DFT results

With DFT-PBEsol, we obtain for Cd3STe3Zn (R3m, #160) a second-order elastic constant C33 of 80.58 GPa, a second-order elastic constant C44 of 14.17 GPa, an isotropic Poisson ratio (VRH) of 0.340, a longitudinal sound speed in the polycrystalline material of 3.486 km s⁻¹, a transverse sound velocity vt of the polycrystalline aggregate of 1.717 km s⁻¹ and a Debye temperature from elastic wave velocities of 184.5 K. With DFT-PBEsol, we obtain for Br6GeRbSc (P312, #149) a second-order elastic constant C33 of 11.78 GPa, a second-order elastic constant C44 of 5.51 GPa, an isotropic Poisson ratio (VRH) of 0.335, a longitudinal sound speed in the polycrystalline material of 2.372 km s⁻¹, a transverse sound velocity vt of the polycrystalline aggregate of 1.182 km s⁻¹ and a Debye temperature from elastic wave velocities of 120.0 K. Calculations on GeMg2Se4 (I-42m, #121) with DFT (LDA) yield a second-order elastic constant C33 of 32.28 GPa, a second-order elastic constant C44 of 19.14 GPa, an isotropic Poisson ratio (VRH) of 0.344, a longitudinal sound speed in the polycrystalline material of 3.343 km s⁻¹, a transverse sound velocity vt of the polycrystalline aggregate of 1.631 km s⁻¹ and a Debye temperature from elastic wave velocities of 183.8 K. With DFT-PBEsol, we obtain for Ag2CuW (P4/mmm, #123) a second-order elastic constant C33 of 207.2 GPa, a second-order elastic constant C44 of 83.98 GPa, an isotropic Poisson ratio (VRH) of 0.359, a longitudinal sound speed in the polycrystalline material of 4.411 km s⁻¹, a transverse sound velocity vt of the polycrystalline aggregate of 2.068 km s⁻¹ and a Debye temperature from elastic wave velocities of 281.4 K. With DFT-PBEsol, we obtain for ORb6Te2 (P-3m1, #164) a second-order elastic constant C33 of 26.12 GPa, a second-order elastic constant C44 of 8.42 GPa, an isotropic Poisson ratio (VRH) of 0.253, a longitudinal sound speed in the polycrystalline material of 2.659 km s⁻¹, a transverse sound velocity vt of the polycrystalline aggregate of 1.529 km s⁻¹ and a Debye temperature from elastic wave velocities of 152.9 K. With DFT-PBEsol, we obtain for GaHf4O2Zn (P-6m2, #187) a second-order elastic constant C33 of 215.9 GPa, a second-order elastic constant C44 of 75.19 GPa, an isotropic Poisson ratio (VRH) of 0.329, a longitudinal sound speed in the polycrystalline material of 4.378 km s⁻¹, a transverse sound velocity vt of the polycrystalline aggregate of 2.212 km s⁻¹ and a Debye temperature from elastic wave velocities of 298.5 K. With DFT-PBEsol, we obtain for C3MoTa2V (R3m, #160) a second-order elastic constant C33 of 473.6 GPa, a second-order elastic constant C44 of 75.16 GPa, an isotropic Poisson ratio (VRH) of 0.316, a longitudinal sound speed in the polycrystalline material of 6.278 km s⁻¹, a transverse sound velocity vt of the polycrystalline aggregate of 3.259 km s⁻¹ and a Debye temperature from elastic wave velocities of 485.1 K. Calculations on In2TaTi3 (P4/mmm, #123) with DFT-PBEsol yield a second-order elastic constant C33 of 150.1 GPa, a second-order elastic constant C44 of 91.70 GPa, an isotropic Poisson ratio (VRH) of 0.302, a longitudinal sound speed in the polycrystalline material of 4.753 km s⁻¹, a transverse sound velocity vt of the polycrystalline aggregate of 2.533 km s⁻¹ and a Debye temperature from elastic wave velocities of 321.2 K. With DFT-PBEsol, we obtain for NTa2Ti (P4/nmm, #129) a second-order elastic constant C33 of 332.7 GPa, a second-order elastic constant C44 of 68.95 GPa, an isotropic Poisson ratio (VRH) of 0.352, a longitudinal sound speed in the polycrystalline material of 5.007 km s⁻¹, a transverse sound velocity vt of the polycrystalline aggregate of 2.391 km s⁻¹ and a Debye temperature from elastic wave velocities of 333.5 K. Calculations on Ga2SSi (I-42d, #122) with DFT-PBEsol yield a second-order elastic constant C33 of 102.8 GPa, a second-order elastic constant C44 of 47.13 GPa, an isotropic Poisson ratio (VRH) of 0.266, a longitudinal sound speed in the polycrystalline material of 5.467 km s⁻¹, a transverse sound velocity vt of the polycrystalline aggregate of 3.086 km s⁻¹ and a Debye temperature from elastic wave velocities of 368.6 K. Calculations on GaOTi6 (R-3, #148) with DFT-PBEsol yield a second-order elastic constant C33 of 259.7 GPa, a second-order elastic constant C44 of 57.25 GPa, an isotropic Poisson ratio (VRH) of 0.300, a longitudinal sound speed in the polycrystalline material of 6.540 km s⁻¹, a transverse sound velocity vt of the polycrystalline aggregate of 3.494 km s⁻¹ and a Debye temperature from elastic wave velocities of 474.8 K. Calculations on Hf2S5TeW (P3m1, #156) with rVV10 yield a second-order elastic constant C33 of 51.88 GPa, a second-order elastic constant C44 of 10.39 GPa and an isotropic Poisson ratio (VRH) of 0.318. With DFT-HSE06, we obtain for AlGePt5 (P4/mmm, #123) a second-order elastic constant C33 of 316.1 GPa, a second-order elastic constant C44 of 102.6 GPa, an isotropic Poisson ratio (VRH) of 0.322, a longitudinal sound speed in the polycrystalline material of 4.581 km s⁻¹, a transverse sound velocity vt of the polycrystalline aggregate of 2.348 km s⁻¹ and a Debye temperature from elastic wave velocities of 314.5 K. Calculations on MoPt3Zn2 (P4/mmm, #123) with DFT-HSE06 yield a second-order elastic constant C33 of 293.6 GPa, a second-order elastic constant C44 of 94.95 GPa, an isotropic Poisson ratio (VRH) of 0.303, a longitudinal sound speed in the polycrystalline material of 4.731 km s⁻¹, a transverse sound velocity vt of the polycrystalline aggregate of 2.515 km s⁻¹ and a Debye temperature from elastic wave velocities of 343.0 K. Calculations on CNb4PSb2 (P-3m1, #164) with DFT-PBEsol yield a second-order elastic constant C33 of 244.5 GPa, a second-order elastic constant C44 of 111.2 GPa, an isotropic Poisson ratio (VRH) of 0.299, a longitudinal sound speed in the polycrystalline material of 5.717 km s⁻¹, a transverse sound velocity vt of the polycrystalline aggregate of 3.059 km s⁻¹ and a Debye temperature from elastic wave velocities of 395.8 K. With DFT-PBEsol, we obtain for Ga2PdSc3 (P4/mmm, #123) a second-order elastic constant C33 of 118.7 GPa, a second-order elastic constant C44 of 62.58 GPa, an intraband plasma frequency ωp (isotropic average) of 3.431 eV, an in-plane Drude plasma frequency of 3.594 eV, an ωp ∥ c of 3.080 eV and a (ρλ)_avg over directions of 19.79 10⁻¹⁶ Ω m². Experimentally, Bi2Te3 (R-3m) has a longitudinal speed of sound of 2600 m/s (bulk reference value), a transverse speed of sound of 1.55 km/s (polycrystal, 300 K, resonant ultrasound) and a Debye temperature of 155.5 K (0 K, calorimetric, maximum-melting composition, slightly Bi-rich). Calculations on Bi2Te3 (R-3c) with DFT-PBEsol yield a second-order elastic constant C33 of 48.13 GPa, a second-order elastic constant C44 of 9.59 GPa, an isotropic Poisson ratio (VRH) of 0.412, a longitudinal sound speed in the polycrystalline material of 2.683 km s⁻¹, a transverse sound velocity vt of the polycrystalline aggregate of 1.038 km s⁻¹ and a Debye temperature from elastic wave velocities of 105.0 K. Calculations on BaYAu2 (P4/mmm) with DFT-PBEsol yield a second-order elastic constant C33 of 100.7 GPa, a second-order elastic constant C44 of 19.37 GPa, an intraband plasma frequency ωp (isotropic average) of 4.566 eV, an in-plane Drude plasma frequency of 4.561 eV, an ωp ∥ c of 4.575 eV and a (ρλ)_avg over directions of 12.41 10⁻¹⁶ Ω m². With rVV10, we obtain for S3TaTeW (P3m1, #156) a second-order elastic constant C33 of 63.30 GPa, a second-order elastic constant C44 of 10.09 GPa and an isotropic Poisson ratio (VRH) of 0.268. Calculations on Al2NiSrZn (I4mm, #107) with HSEsol yield a second-order elastic constant C33 of 99.46 GPa, a second-order elastic constant C44 of 40.79 GPa, an isotropic Poisson ratio (VRH) of 0.300, a longitudinal sound speed in the polycrystalline material of 4.885 km s⁻¹, a transverse sound velocity vt of the polycrystalline aggregate of 2.611 km s⁻¹ and a Debye temperature from elastic wave velocities of 325.4 K. With DFT-PBEsol, we obtain for AgBa2Br6Li (R3, #146) a second-order elastic constant C33 of 13.91 GPa, a second-order elastic constant C44 of 6.64 GPa, an isotropic Poisson ratio (VRH) of 0.366, a longitudinal sound speed in the polycrystalline material of 2.254 km s⁻¹, a transverse sound velocity vt of the polycrystalline aggregate of 1.037 km s⁻¹ and a Debye temperature from elastic wave velocities of 111.3 K. With DFT-PBEsol, we obtain for Ta4C2PS (P-6m2) a second-order elastic constant C33 of 382.2 GPa, a second-order elastic constant C44 of 153.4 GPa, an isotropic Poisson ratio (VRH) of 0.277, a longitudinal sound speed in the polycrystalline material of 5.669 km s⁻¹, a transverse sound velocity vt of the polycrystalline aggregate of 3.149 km s⁻¹ and a Debye temperature from elastic wave velocities of 441.1 K. Calculations on ordered Ta0.8Nb0.2 (R-3m, #166) with DFT-HSE06 yield a second-order elastic constant C33 of 281.7 GPa, a second-order elastic constant C44 of 61.25 GPa, an isotropic Poisson ratio (VRH) of 0.360, a longitudinal sound speed in the polycrystalline material of 4.329 km s⁻¹, a transverse sound velocity vt of the polycrystalline aggregate of 2.022 km s⁻¹ and a Debye temperature from elastic wave velocities of 258.5 K. Calculations on HfSe6TiZr (P3m1, #156) with rVV10 yield a second-order elastic constant C33 of 44.54 GPa, a second-order elastic constant C44 of 12.03 GPa and an isotropic Poisson ratio (VRH) of 0.239. With DFT-PBEsol, we obtain for Re3Ru5 (P-6m2, #187) a second-order elastic constant C33 of 719.0 GPa, a second-order elastic constant C44 of 214.1 GPa, an isotropic Poisson ratio (VRH) of 0.254, a longitudinal sound speed in the polycrystalline material of 6.390 km s⁻¹, a transverse sound velocity vt of the polycrystalline aggregate of 3.672 km s⁻¹ and a Debye temperature from elastic wave velocities of 506.4 K. With DFT-PBEsol, we obtain for AuCuGe2Lu2 (P3m1, #156) a second-order elastic constant C33 of 154.8 GPa, a second-order elastic constant C44 of 72.57 GPa, an intraband plasma frequency ωp (isotropic average) of 1.953 eV, an in-plane Drude plasma frequency of 2.223 eV, a (ρλ)_avg over directions of 66.78 10⁻¹⁶ Ω m² and an in-plane ρλ product of 53.46 10⁻¹⁶ Ω m². With DFT-PBEsol, we obtain for AgCl7Cs2 (I4/mmm, #139) a second-order elastic constant C33 of 36.84 GPa, a second-order elastic constant C44 of 3.74 GPa and an isotropic Poisson ratio (VRH) of 0.315. Calculations on Bi2PdPt2 (R-3m, #166) with DFT-HSE06 yield a second-order elastic constant C33 of 172.2 GPa, a second-order elastic constant C44 of 39.85 GPa, an isotropic Poisson ratio (VRH) of 0.400, a longitudinal sound speed in the polycrystalline material of 3.260 km s⁻¹, a transverse sound velocity vt of the polycrystalline aggregate of 1.333 km s⁻¹ and a Debye temperature from elastic wave velocities of 162.4 K. Calculations on AlCHfSc2 (P4/mmm, #123) with DFT-PBEsol yield a second-order elastic constant C33 of 317.9 GPa, a second-order elastic constant C44 of 88.44 GPa, an intraband plasma frequency ωp (isotropic average) of 3.237 eV, an in-plane Drude plasma frequency of 3.095 eV, an ωp ∥ c of 3.503 eV and a (ρλ)_avg over directions of 20.13 10⁻¹⁶ Ω m². With DFT-PBEsol, we obtain for Ga2AlP2As (P-3m1) a second-order elastic constant C33 of 138.1 GPa, a second-order elastic constant C44 of 43.76 GPa, an isotropic Poisson ratio (VRH) of 0.324, a longitudinal sound speed in the polycrystalline material of 5.429 km s⁻¹, a transverse sound velocity vt of the polycrystalline aggregate of 2.770 km s⁻¹ and a Debye temperature from elastic wave velocities of 359.0 K. Calculations on CaCrF6In (P312, #149) with DFT-r2SCAN yield a second-order elastic constant C33 of 27.92 GPa, a second-order elastic constant C44 of 9.62 GPa, a maximum local spin moment of 2.558 μ_B, an isotropic Poisson ratio (VRH) of 0.374, a longitudinal sound speed in the polycrystalline material of 3.641 km s⁻¹ and a transverse sound velocity vt of the polycrystalline aggregate of 1.631 km s⁻¹. Calculations on CaGaGeRh3 (P-6m2, #187) with DFT-HSE06 yield a second-order elastic constant C33 of 280.4 GPa, a second-order elastic constant C44 of 83.57 GPa, an isotropic Poisson ratio (VRH) of 0.282, a longitudinal sound speed in the polycrystalline material of 5.521 km s⁻¹, a transverse sound velocity vt of the polycrystalline aggregate of 3.040 km s⁻¹ and a Debye temperature from elastic wave velocities of 391.9 K.